Computed values

PBEsol predicts that HfSi2O6 (space group C222, #21) has a calculated lowest direct band-gap energy E_dir of 5.197 eV.
r2SCAN gives CsAlO2 (space group Fd-3m, #227) a calculated lowest direct band-gap energy E_dir of 5.357 eV.
PBEsol predicts that ScTaN2F2 (space group P-4m2, #115) has a calculated lowest direct band-gap energy E_dir of 2.605 eV.
HSE06@PBE gives Sn2S3Se (space group Pmc21) (+1% uniaxial strain along [010]) a calculated lowest direct band-gap energy E_dir of 1.561 eV.
PBE predicts that Sc4GaN5 (space group R-3m, #166) has a calculated lowest direct band-gap energy E_dir of 1.340 eV.
GW (G₀W₀@PBE) predicts that 2H-SiC (space group P63mc) (started as wurtzite) has a calculated lowest direct band-gap energy E_dir of 4.978 eV. In experiments on SiC (3C, F-43m), the smallest direct gap is 6.0 eV (298 K).
GW (G₀W₀@PBE) gives stishovite (SiO2) (space group P42/mnm) (-3% uniaxial strain along [100]) a calculated lowest direct band-gap energy E_dir of 8.126 eV. As measured, unstrained SiO2 (P42/mnm) has an optical gap of 8.75 eV (single crystal, 290 K, optical absorption threshold).
r2SCANh gives MgZrO3 (space group P4mm) a calculated lowest direct band-gap energy E_dir of 3.766 eV.
PBE0@PBE gives a two-dimensional crystal of Al2SeS a calculated lowest direct band-gap energy E_dir of 4.161 eV.
GW (G₀W₀@LDA) predicts that BaTiO2S (space group Pmm2, #25) (-2.4% biaxial strain in the (010) plane) has a calculated lowest direct band-gap energy E_dir of 3.191 eV.
HSE06@PBE predicts that aragonite-type PbCO3 has a calculated lowest direct band-gap energy E_dir of 4.657 eV. In the lab, it shows a band gap of 4.4 eV.
HSE06 predicts that ZnTiCO (space group R3m) has a calculated lowest direct band-gap energy E_dir of 1.913 eV.
GFN1-xTB (tight binding) gives HfSi2N4 (space group R3m) (on the lattice of GeSi2N4) a calculated lowest direct band-gap energy E_dir of 1.404 eV.
PBE predicts that a two-dimensional crystal of LiBiBr4 (+0.5% biaxial strain in its plane) has a calculated lowest direct band-gap energy E_dir of 2.665 eV.
PBEsol predicts that a two-dimensional crystal of PbSe (+1% uniaxial strain in its plane, at right angles to a shortest lattice vector) has a calculated lowest direct band-gap energy E_dir of 1.129 eV.
LDA predicts that BaTi2SnO6 (space group P4/mmm, #123) has a calculated lowest direct band-gap energy E_dir of 1.518 eV.